Calculated properties

1. AlI₃ (aluminum iodide) (space group P2₁/c): HSE06 volume 52.3 Å³ per atom [experiment: volume = 41.17 Å³/atom (diffraction)]
2. Fe₃Al₂Si₄ (iron aluminum silicide) (space group Cmcm): r2SCAN volume 12.2 Å³ per atom [experiment: volume = 12.81 Å³/atom (293 K, diffraction)]